| Formula | Symmetry | System | observed | Theory | Remark | Electron effective mass m* [m0] |
|---|---|---|---|---|---|---|
| InGaP2 | Cmmm | 1 + 1 superlattice | InGaP2 (alloy, F-43m): electron mass 0.092 m_e (film, optically detected cyclotron resonance) | SCAN+rVV10 | - | 0.12 |
| AlGaS2Te | Pmm2 | 2 + 2 superlattice | - | TASK | doubtful | 0.72 |
| tetragonal Ba2HFI2 | P-4m2 | 1/1 superlattice | - | WC | - | 0.50 |
| hexagonal YBiIn2O6 | P-6m2 | 2/2 superlattice | - | DFT (LDA) | - | 0.45 |
| monoclinic Th2SnPbS6 | Pm | 1/1 superlattice | - | DFT-r2SCAN | - | 0.99 |
| Zn2Cd2SeTe3 | R3m | 2 + 2 superlattice | - | HLE17 | - | 0.14 |
| orthorhombic AgCuZrS3 | Cmcm | - | - | DFT-r2SCAN | doubtful | 0.55 |
| orthorhombic Al2SeS | Cmmm | 1/1 superlattice | - | DFT-PBEsol | doubtful: the gap is so narrow that the bands may be inverted | 0.38 |
| monoclinic SiGeO4 | P2_1 | 2/2 superlattice | - | DFT-PBEsol | - | 0.56 |
| scheelite-type barium tungstate | - | - | - | DFT-PBEsol | doubtful | 1.57 |
| chalcopyrite cadmium silicon arsenide | - | - | - | LMBJ | - | 0.10 |
| monoclinic AgCuGa2Se2Te2 | C2 | - | - | DFT-r2SCAN | - | 0.07 |
| monoclinic Mg3ZnSeSTe2 | Pm | 2/2 superlattice | - | DFT-PBEsol | - | 0.19 |
| InNbO4 | Cmcm | - | - | LAK | - | 0.74 |
| tetragonal K2Na2PoTe | P4/nmm | 2/2 superlattice | - | DFT-PBEsol | - | 0.18 |
| ferroelectric lithium tantalate | R3c | - | - | WC | - | 0.97 |
| monoclinic SnPbBiSbO4Cl2 | Cm | 2/2 superlattice | - | LAK | - | 0.43 |
| monoclinic Pt2Ge2TeSe | P2_1 | 4/4 superlattice | - | DFT-PBEsol | doubtful: two programs disagree under PBEsol | 0.23 |
| monoclinic AgAl2S3Br | Cm | - | - | DFT-PBEsol | - | 0.26 |
| monoclinic GeSeS | Pc | 1/1 superlattice | - | r²SCAN+D3(BJ) | - | 0.63 |
| SnGeO4 | I-4m2 | - | - | LAK | - | 0.25 |
| rhombohedral Mg2ZrTiO6 | R3 | 1/1 superlattice | - | SCAN | doubtful | 2.46 |
| orthorhombic CdHgZn4Se2Te4 | C222 | 1/1 superlattice | - | HISS | - | 0.09 |
| O1-NiO2 | P-3m1 | - | - | rVV10 | - | 0.74 |
| monoclinic Pb2Mg2Sn2Te3Se3 | Pc | 2/2 superlattice | - | rMS-RPBEl | - | 0.26 |
| monoclinic KAlSb | C2/m | - | - | SG4 | - | 0.31 |
| monoclinic CsKCAs2 | C2/m | 4/4 superlattice | - | DFT (LDA) | doubtful | 1.29 |
| cubic HfAuGa | F-43m | - | - | DFT (LDA) | - | 0.38 |
| rhombohedral SrCaO2 | R-3m | 2/2 superlattice | - | DFT-PBEsol | - | 0.53 |
| CaMgTaN3 | C2 | - | - | MS-B86bl | - | 0.57 |
| tetragonal TlAgS | P4/nmm | - | - | DFT-PBEsol | - | 0.14 |
| monoclinic Sc2AlGaN4 | Pm | 1/1 superlattice | - | DFT-PBEsol | - | 0.34 |